Calculated properties

WC run on As (Pm-3m) finished: incompressibility = 86 GPa; vs expt.: As (R-3m): bulk modulus 41.2 GPa (single crystal, single-crystal X-ray diffraction in helium at room temperature)
DFT-PBEsol run on AlIn5As6 (Cm), uniaxial ε_[010] = +2%, ε_⊥ = 0 finished: mean NN distance = 2.572 Å, minimum first-shell distance around In = 2.622 Å, largest In–ligand distance in the first coordination shell = 2.673 Å
PW91 run on ordered Ga0.5Al0.5N (P2/m) finished: theoretical energy gap = 1.7 eV
Tersoff (force field) run on 10H-SiC (P3m1) finished: cell volume per atom = 10 Å^3/atom; vs expt.: volume 10.34 Å³/atom (diffraction)